DFT results

PBE+D3(BJ) run on HfZrS4 in P-3m1, #164, +3% biaxial strain in the (0001) plane (remark: without LO-TO splitting) finished: top optical phonon = 322 cm-1
PET-OMat-S (machine-learned potential) run on LaInN2 in P4/mmm, #123 (remark: without LO-TO splitting) finished: top optical phonon = 408 cm-1
MACE-MPA-0 (machine-learned potential) run on chalcopyrite AgInSe2 (remark: without LO-TO splitting) finished: top optical phonon = 189 cm-1; vs measured: highest zone-centre phonon 219 cm⁻¹ (single crystal, polarised far-infrared reflectivity at room temperature)
PET-MAD-S 1.6 (machine-learned potential) run on Al4PAsSb2 in P3m1 (remark: without LO-TO splitting) finished: top optical phonon = 418 cm-1
DFT (PBEsol) run on PbSi5N8 in R-3m, #166, +4.5% biaxial strain in the (0001) plane (remark: without LO-TO splitting) finished: top optical phonon = 778 cm-1
r2SCAN meta-GGA run on delta-NbN, at 12 GPa (remark: without LO-TO splitting) finished: top optical phonon = 428 cm-1
MACE-MPA-0+D3(BJ) (machine-learned potential) run on Hf2ZrSSe5 in P3m1, #156, -1.6% biaxial strain in the (0001) plane (remark: without LO-TO splitting) finished: top optical phonon = 314 cm-1
DFT (PBE) run on InAlPAs in R3m, #160, +4.5% shear strain between [1-100] and [0001] (remark: without LO-TO splitting) finished: top optical phonon = 370 cm-1
DFT (PBEsol) run on cadmium dolomite (CdMgC2O6) (remark: without LO-TO splitting) finished: top optical phonon = 1422 cm-1
DFT-LDA run on InAg7Se4 in C2/m, #12 (remark: without LO-TO splitting) finished: top optical phonon = 248 cm-1
PET-OMat-S (machine-learned potential) run on Hg2SeTe in P3m1, #156, on the lattice of Cd2SeTe (remark: without LO-TO splitting) finished: top optical phonon = 154 cm-1
SevenNet-0 (machine-learned potential) run on InAlTe3 in P63/mmc (remark: without LO-TO splitting) finished: top optical phonon = 288 cm-1
r2SCAN meta-GGA run on LaNbO4 in P-4m2, #115, on the lattice of LuNbO4 (remark: without LO-TO splitting) finished: top optical phonon = 750 cm-1; vs measured: unstrained LaNbO4 (monoclinic fergusonite, C2/c): highest zone-centre phonon 803.4 cm⁻¹ (powder, 300 K, Raman spectroscopy)
revPBE+D3(BJ) run on cubic HgTe in F-43m, #216, +2.4% uniaxial strain along [001] (remark: without LO-TO splitting) finished: top optical phonon = 117 cm-1; vs measured: HgTe (zinc blende, F-43m): highest zone-centre phonon 116 cm⁻¹ (film, 1.5 K, resonant Raman scattering)
MACE-MPA-0 (machine-learned potential) run on FeCoSn2 in P6/mmm (remark: without LO-TO splitting) finished: top optical phonon = 233 cm-1
r2SCAN meta-GGA run on w-BN (remark: without LO-TO splitting) finished: top optical phonon = 1145 cm-1; vs measured: BN (hexagonal, AA' stacking, P63/mmc): highest zone-centre phonon 1366 cm⁻¹ (Raman spectroscopy)
EAM (force field) run on CoPtNi2 in R-3m, #166 (remark: without LO-TO splitting) finished: top optical phonon = 298 cm-1
r2SCAN meta-GGA run on Ga2O3 in R3m, #160, on the lattice of Al2O3 (remark: without LO-TO splitting) finished: top optical phonon = 892 cm-1; vs measured: unstrained Ga2O3 (beta, monoclinic, C2/m): highest zone-centre phonon 767.3 cm⁻¹ (293 K, polarized micro-Raman)
DFT (PBEsol) run on TiSiO4 in P2, #3, +3% uniaxial strain along [001] (remark: without LO-TO splitting) finished: top optical phonon = 1123 cm-1
RPBE run on FeBr2, isolated sheet, +3% biaxial strain in its plane (remark: without LO-TO splitting) finished: top optical phonon = 197 cm-1
MACE-MPA-0+D3(BJ) (machine-learned potential) run on In4P2AsSb in R3m (remark: without LO-TO splitting) finished: top optical phonon = 317 cm-1
DFT (PBEsol) run on hexagonal-diamond Ge in P63/mmc, #194, +3.6% biaxial strain in the (10-10) plane, other dimensions held (remark: without LO-TO splitting) finished: top optical phonon = 270 cm-1; vs measured: unstrained Ge (4-layer polytype, P63/mmc): highest zone-centre phonon 299 cm⁻¹ (powder, Raman)
DFT (PBEsol) run on wurtzite SiC, +2% biaxial strain in the (0001) plane, other dimensions held (remark: without LO-TO splitting) finished: top optical phonon = 803 cm-1; vs measured: unstrained SiC (3-layer polytype, F-43m): highest zone-centre phonon 795 cm⁻¹ (Raman)
DFT (PBEsol) run on SrTiO3 in Amm2, #38, at 6 GPa (remark: without LO-TO splitting) finished: top optical phonon = 570 cm-1; vs measured: SrTiO3 (cubic perovskite, Pm-3m) at ambient pressure: highest zone-centre phonon 544 cm⁻¹ (single crystal, 300 K, infrared ellipsometry)
DFT (PBE) run on L12 PdPt3 (remark: without LO-TO splitting) finished: top optical phonon = 197 cm-1
DFT (PBEsol) run on TaW2Ti in Pmmm, #47 (remark: without LO-TO splitting) finished: top optical phonon = 285 cm-1
DFT (PBEsol) run on tetragonal WSi2 in I4/mmm (remark: without LO-TO splitting) finished: top optical phonon = 447 cm-1; vs measured: WSi2 (I4/mmm): highest zone-centre phonon 450 cm⁻¹ (film, Raman scattering)
r2SCAN meta-GGA run on MgIn3 in Pm-3m, #221 (remark: without LO-TO splitting) finished: top optical phonon = 162 cm-1
DFT (PBEsol) run on IrSn2 in Fm-3m, #225, at 4 GPa (remark: without LO-TO splitting) finished: top optical phonon = 162 cm-1
DFT (PBE) run on TiN in Fm-3m, #225, on the lattice of ZrN (remark: without LO-TO splitting) finished: top optical phonon = 254 cm-1
PET-OMAD-S (machine-learned potential) run on In5GaAs6 in Pm, #6 (remark: without LO-TO splitting) finished: top optical phonon = 233 cm-1
r2SCAN meta-GGA run on HfTa3C4 in Pm-3m, #221, +3% biaxial strain in the (111) plane (remark: without LO-TO splitting) finished: top optical phonon = 627 cm-1